At the HSE06 level, rhombohedral Pr2TeF4 (space group No. 166) (remark: 4f levels left out) shows a calculated band gap of 3.3 eV.
According to r²SCAN, the (10-12) face of hexagonal Hf5Sn4 intermetallic (space group No. 193) has a work function of 3.9 eV.
According to r2SCAN+rVV10, orthorhombic lithium cadmium tin telluride (Li2CdSnTe4) (space group No. 31) has a volume of 33 Å³ per atom.
According to r²SCAN, trigonal KSc29Zr6As28Te14 (space group No. 147) has a formation energy of -1.5 eV per atom.
At the r²SCAN level, orthorhombic titanium iron germanide (TiFeGe2) (space group No. 55) shows a density of 7.18 g/cm³, an energy above competing phases of 31 meV/atom, a cohesive energy of 4.63 eV/atom and a states at Fermi level of 0.50 per eV per atom.
At the the study of a defect (r2SCAN+rVV10, against HSE06's band edges) level, interstitial H in Na2TaNbO4 (space group Pmma) shows a defect's formation energy in mid-gap, under the growth that favours it of 2.78 eV and a formation energy of interstitial H⁺ at the valence-band top of 1.62 eV.
At the r²SCAN level, the (130) face of orthorhombic Ta2NiRhBe2 intermetallic (space group No. 63) (spin-unpolarized) shows a surface energy of 2.5 J/m².
According to r²SCAN, cubic ordered AlAs0.25P0.75 (space group No. 215) has a density of 2.71 g/cm³ and a cohesive energy of 4.13 eV/atom.
At the r²SCAN level, cubic palladium aluminum germanide (Pd4Al3Ge) (space group No. 229) shows a mean surface energy of the equilibrium shape of 0.99 J/m², a flatness of the equilibrium shape of 1, an elongation of the equilibrium shape of 1 and a formation energy of a 5 nm particle of -0.561 eV per atom.
According to DD-RSH-CAM, Si3AsN3 (space group P63mc) has a calculated band gap by DD-RSH-CAM of 3.39 eV.
At the r2SCAN+rVV10 level, monoclinic Cs7AsTe2 (space group No. 10) shows a bulk modulus of 12 GPa.
At the r²SCAN level, the (111) surface of MgVRuIr (space group F-43m) shows a surface energy of 2.8 J/m².
At the RPBE level, the (001) face of orthorhombic Pr2Os3 intermetallic (space group No. 71) shows an adsorption energy of N by RPBE of -0.64 eV.
At the r²SCAN level, tetragonal Sc4GeSe3 (space group No. 139) shows a shear modulus of 56 GPa and a Young's modulus of 138 GPa.
According to PBEsol, trigonal sodium hafnium nitride (NaHf2N3) (space group No. 164) has a density of 9.39 g/cm³ and an energy above competing phases of -98 meV/atom.
At the r²SCAN level, rock-salt ScN (space group No. 225) shows a magnetic moment of 0.0 μB per atom.
According to r2SCAN+rVV10, rhombohedral LiTeO3 (space group No. 146) has a bulk modulus of 78 GPa.
According to HSE06, monoclinic GeO2 has a formation energy of -1.7 eV per atom. In the lab, GeO2 (phase not stated) shows a formation enthalpy of -128.6 kcal/mol (298 K).
According to r²SCAN, trigonal Ba23HgSb8(BO3)8 (space group No. 156) has a volume of 25 Å³ per atom.
At the r²SCAN level, tetragonal NaCa14Ru(O2)16 (space group No. 139) shows a magnetic moment of 0.1 μB per atom.
At the r2SCAN+D4 level, rhombohedral Li14Pt3Au2B10C10 (space group No. 166) (spin-unpolarized) shows a density of 6.00 g/cm³ and a states at Fermi level of 0.123 per eV per atom.
According to r²SCAN, the V_{N}× defect in rhombohedral CmBN2 (space group No. 167) has a change of the net moment by a vacancy of 1 μB.
According to r2SCAN+U, BaCoO2 (space group Cmmm) has a formation energy of -2.0 eV per atom.
According to r2SCAN+U+rVV10, NiWO4 (space group P2/c) has a formation energy of -1.9 eV per atom. Experimentally, it has a formation enthalpy of -1.95 eV/atom (298 K, Kubaschewski's thermochemical tables).